{"formula": "SrEu2NpO6", "sg": "C2/m, No. 12", "xc": "r2SCAN", "cell volume per atom [Å3/atom]": 16}
{"formula": "C20H24", "sg": "R-3, No. 148", "xc": "r²SCAN+rVV10", "cell volume per atom [Å3/atom]": 9, "observed": "volume = 9.35 Å³/atom (90 K, diffraction)"}
{"formula": "Ti5Nb2Mo2", "sg": "C2/m, No. 12", "xc": "r2SCAN", "cell volume per atom [Å3/atom]": 17}
{"formula": "La3RhAg2In3", "sg": "P-62m, No. 189", "xc": "r2SCAN", "cell volume per atom [Å3/atom]": 25}
{"formula": "MgZrAu2", "sg": "P4/mmm, No. 123", "xc": "r2SCAN", "cell volume per atom [Å3/atom]": 19}
{"formula": "MgZn4(Se2O4)(Se2O5)2(SeO3)2", "sg": "P1", "xc": "r2SCAN", "cell volume per atom [Å3/atom]": 14}
{"formula": "Fe3Sn", "sg": "Pmmn, No. 59", "xc": "r2SCAN", "cell volume per atom [Å3/atom]": 14, "observed": "Fe3Sn (P63/mmc): volume = 13.98 Å³/atom (diffraction)"}
{"formula": "NaAuF5", "sg": "P-1, No. 2", "xc": "r2SCAN", "cell volume per atom [Å3/atom]": 14}
{"formula": "YScRhIr", "sg": "F-43m", "xc": "r2SCAN", "cell volume per atom [Å3/atom]": 18}
{"formula": "Cs3Ce3MnS8", "sg": "R-3m, No. 166", "xc": "r²SCAN+rVV10", "cell volume per atom [Å3/atom]": 31}
{"formula": "SrRh2Ir3", "sg": "P6/mmm, No. 191", "xc": "r2SCAN", "cell volume per atom [Å3/atom]": 18}
{"formula": "PtTe2I", "sg": "C2/m, No. 12", "xc": "r²SCAN+rVV10", "cell volume per atom [Å3/atom]": 28}